HISS predicts that the (010) surface plane of Cd5S3SeTe [#44] (6.4 Å film) has a calculated band gap of 2.22 eV.

DFT-PBEsol gives ZnBe3SeTe3 [#25] a calculated band gap of 1.35 eV.

DFT-HSE06 predicts that the (110) surface of La2Sb [Pnma] (8.1 Å film) has a calculated band gap of 0.00 eV. As measured, bulk La2Sb (I4/mmm) has a band gap of 0 eV (a metal, no gap).

DFT-HSE06 predicts that YAsTe [#62] has a calculated band gap of 0.00 eV.

DFT-r2SCAN gives the (010) surface plane of ZnHg2Te3 [#9] (20.3 Å film) a calculated band gap of 0.69 eV.

HSEsol gives the (010) surface plane of Al2CaO4 [#11] (5.7 Å film) a calculated band gap of 5.23 eV.

HLE17 gives the (010) surface of CrCoP [Pnma] (7.0 Å film) a calculated band gap of 0.00 eV.

HSE12 gives ZnPb3STe2Se [#6] a calculated band gap of 1.36 eV.

DFT-HSE06 predicts that Hg4Cd3ZnTe8 [#8] has a calculated band gap of 0.67 eV.

r2SCAN+rVV10 gives GaCo2Ir [#216] a calculated band gap of 0.00 eV.

DFT-HSE06 predicts that the (11-20) surface plane of ZnPd4Sc2Y [#166] (11.4 Å film) has a calculated band gap of 0.00 eV.

PBEsol+DMFT predicts that CuRuO4 [#14] has a calculated band gap of 0.00 eV.

DFT-r2SCAN gives K3Sb2 [#15] a calculated band gap of 0.00 eV.

MS0 predicts that the (001) surface plane of SiO2 [#14] (4.1 Å film) has a calculated band gap of 6.30 eV. In the lab, bulk SiO2 (phase not stated) shows a band gap of 9.0 eV (indirect).

DFT-HSE06 gives SnCoIrSc [#216] a calculated band gap of 0.00 eV.

TASK predicts that the (111) surface plane of Rb2PoBr6 [#225] (12.5 Å film) has a calculated band gap of 3.67 eV.

DFT-HSE06 gives Al3ZnY4 [#123] a calculated band gap of 0.00 eV.

PBEsol+DMFT predicts that InCoIrHf [#44] has a calculated band gap of 0.00 eV.

BEEF-vdW predicts that the (100) surface plane of Sn3PdBa [#107] (4.9 Å film) has a calculated band gap of 0.00 eV.

DFT-HSE06 gives the (10-10) surface of Sc6RuGa2 [P-62m] (13.2 Å film) a calculated band gap of 0.00 eV.

DFT-r2SCAN gives the (010) surface plane of HfTlS2F [#11] (3.6 Å film) a calculated band gap of 2.46 eV.

DFT-PBEsol gives Fe2As2SbP [C2/m] a calculated band gap of 0.00 eV.

GW (G0W0 from PBEsol) predicts that the (110) surface plane of Cu2SiO3 [#36] (4.7 Å film) has a calculated band gap of 3.53 eV.

SCAN gives the (110) surface plane of KCsSiH6 [#216] (11.4 Å film) a calculated band gap of 2.62 eV.

DFT-HSE06 gives the (11-20) surface of Ni2Sn [P63/mmc] (8.5 Å film) a calculated band gap of 0.00 eV.

DFT-HSE06 gives the (110) surface plane of RuOsP4 [#10] (10.1 Å film) a calculated band gap of 0.00 eV.

DFT-HSE06 predicts that the (11-20) surface plane of TiSrF6 [#166] (10.7 Å film) has a calculated band gap of 6.48 eV.

DFT-HSE06 gives a thin (110)-oriented layer of SnPd5 (about 9 Å thick ({111} on the underlying cubic axes), with Pt for the outermost Pd) a calculated band gap of 0.00 eV.

DFT-r2SCAN predicts that the (001) surface plane of In2PdLa [#63] (7.5 Å film) has a calculated band gap of 0.00 eV.

HISS+SOC predicts that the (11-20) surface plane of GaInP2 [#166] (8.0 Å film) has a calculated band gap of 1.68 eV. When bulk GaInP2 (alloy, F-43m) is measured, the band gap is 1.9 eV (295 K).

DFT-HSE06 predicts that a 2D sheet of La2GeI2 [#166] (1 layer) has a calculated band gap of 0.74 eV.

HISS gives the (001) surface plane of Ti2ScKO6 [#15] (11.7 Å film) a calculated band gap of 5.86 eV.